{"compound": "alpha-Sr2CrO4", "space_group": "I4/mmm, tetragonal", "method": "DFT (LDA)", "calculated band gap [eV]": 0.00, "lab value": "Sr2CrO4 (I4/mmm): band gap 0.3 eV (film, in-plane optical conductivity)"}
{"compound": "rocksalt RbF", "method": "GW (G0W0@LDA)", "calculated band gap [eV]": 9.08, "lab value": "band gap 10.3 eV (rock salt, mostly low-temperature values)"}
{"compound": "Mg2LaNi9", "space_group": "R-3m", "method": "r2SCAN+rVV10", "calculated band gap [eV]": 0.00}
{"compound": "Pt4Tl2Bi3Br3", "system": "sheet", "method": "DFT-PBE", "calculated band gap [eV]": 1.27}
{"compound": "Fe6CoPd", "space_group": "Amm2, orthorhombic", "system": "+2.25% [100]/[010] shear strain", "method": "DFT-PBEsol", "calculated band gap [eV]": 0.00}
{"compound": "ordered Sn1.5Ge1.5N4", "space_group": "Pm, monoclinic", "system": "(001) in-plane biaxial strain of -1%", "method": "DFT-PBEsol", "calculated band gap [eV]": 0.78}
{"compound": "ordered Cs0.5Rb1.5FBr", "space_group": "I4/mmm, tetragonal", "method": "HSE06@PBE", "calculated band gap [eV]": 5.80}
{"compound": "Sn8C7Ge", "space_group": "P3m1, trigonal", "system": "(0001) in-plane biaxial strain of -0.8%", "method": "DFT-r2SCAN", "calculated band gap [eV]": 0.00}
{"compound": "ordered AlP0.5As0.5", "space_group": "Ima2, orthorhombic", "method": "DFT-HSE06", "calculated band gap [eV]": 1.94}
{"compound": "B1 NaF", "method": "HSE06@PBE", "calculated band gap [eV]": 8.94, "lab value": "band gap 11.5 eV (approximate)"}
{"compound": "ordered RbIn0.5Al0.5Se2", "space_group": "I-42m, tetragonal", "method": "HSE06@PBE", "calculated band gap [eV]": 3.07}
{"compound": "ZrI4", "space_group": "P-43m", "method": "GW (G0W0@PBE)", "calculated band gap [eV]": 4.19}